First-principles data

r2SCAN gives BaPbSn2O6 [Amm2, orthorhombic] (+1% biaxial strain in the (001) plane) an a-axis length of 4.169 Å, a lattice parameter b of 8.338 Å, a cell parameter along the c axis of 8.144 Å, a crystal density of 7.952 g/cm^3, a mean nearest-neighbour distance of 2.181 Å and a shortest Ba nearest-neighbour distance of 2.814 Å. r2SCAN gives HfTiCo2B6 [C2/m, monoclinic] an a-axis length of 17.60 Å, a lattice parameter b of 3.218 Å, a cell parameter along the c axis of 6.103 Å, a crystal density of 7.863 g/cm^3, a mean nearest-neighbour distance of 1.931 Å and a ∠(a, c) of the conventional cell of 90.01 deg. HSE06+D3 gives CH4N2Se [P4/nmm, tetragonal] (at 1 GPa) an a-axis length of 5.469 Å, a cell parameter along the c axis of 6.222 Å, a crystal density of 2.195 g/cm^3, a mean nearest-neighbour distance of 1.158 Å, a shortest N nearest-neighbour distance of 1.029 Å and a d_max from N to its first coordination shell of 1.182 Å. PBEsol gives Fe2CoNi [P4/mmm, tetragonal] (-4.5% biaxial strain in the (110) plane) an a-axis length of 2.859 Å, a cell parameter along the c axis of 5.068 Å, a crystal density of 9.223 g/cm^3, a mean nearest-neighbour distance of 2.318 Å, a shortest Fe nearest-neighbour distance of 2.317 Å and a d_max from Fe to its first coordination shell of 2.859 Å. r²SCAN+rVV10 predicts that TlCrO2Cl2 [Pmm2, orthorhombic] (spins ferromagnetic) has an a-axis length of 3.392 Å, a lattice parameter b of 3.951 Å, a cell parameter along the c axis of 8.124 Å, a crystal density of 5.479 g/cm^3 and a mean nearest-neighbour distance of 2.197 Å. HSE06+D3 gives C16H24Cl2N2O4 [P-1, triclinic] (+1% biaxial strain in the (001) plane) an a-axis length of 5.255 Å, a lattice parameter b of 8.818 Å, a cell parameter along the c axis of 10.20 Å, a crystal density of 1.494 g/cm^3, a mean nearest-neighbour distance of 1.150 Å and a shortest O nearest-neighbour distance of 1.241 Å. When C16H24Cl2N2O4 (P-1) is measured, a = 5.124, b = 8.706, c = 10.451 Å (on the paper's own axes). PBEsol predicts that Pd2Ni [I4/mmm] (spins ferromagnetic) has an a-axis length of 2.704 Å, a cell parameter along the c axis of 10.90 Å, a crystal density of 11.32 g/cm^3 and a mean nearest-neighbour distance of 2.571 Å. rVV10 gives TaFeTe2 [P3m1, trigonal] (spins 120° spiral) an a-axis length of 4.103 Å, a cell parameter along the c axis of 6.823 Å, a crystal density of 8.212 g/cm^3 and a mean nearest-neighbour distance of 2.571 Å. r2SCAN predicts that CaLa2CoBi [Imma] (+0.5% biaxial strain in the (001) plane) has an a-axis length of 7.567 Å, a lattice parameter b of 10.31 Å, a cell parameter along the c axis of 7.588 Å, a crystal density of 6.575 g/cm^3, a mean nearest-neighbour distance of 2.832 Å and a shortest Bi nearest-neighbour distance of 3.717 Å. r2SCAN gives AgSnBi [P-43m, cubic] an a-axis length of 6.900 Å, a crystal density of 8.808 g/cm^3 and a mean nearest-neighbour distance of 2.944 Å. r2SCAN gives In5GaSb5As [P3m1, trigonal] (+0.75% biaxial strain in the (0001) plane) an a-axis length of 4.572 Å, a cell parameter along the c axis of 22.16 Å, a crystal density of 5.495 g/cm^3, a mean nearest-neighbour distance of 2.753 Å, a shortest As nearest-neighbour distance of 2.649 Å and a d_max from As to its first coordination shell of 2.747 Å. PBEsol predicts that ferroelectric LiNbO3 has an a-axis length of 5.133 Å, a cell parameter along the c axis of 13.81 Å, a crystal density of 4.673 g/cm^3 and a mean nearest-neighbour distance of 1.917 Å. In the lab, LiNbO3 (R3c) shows a = 5.15, c = 13.863 Å (ferroelectric, single crystal, 298 K) and a density of 4.7 g/cm³ (point group 3m, single crystal).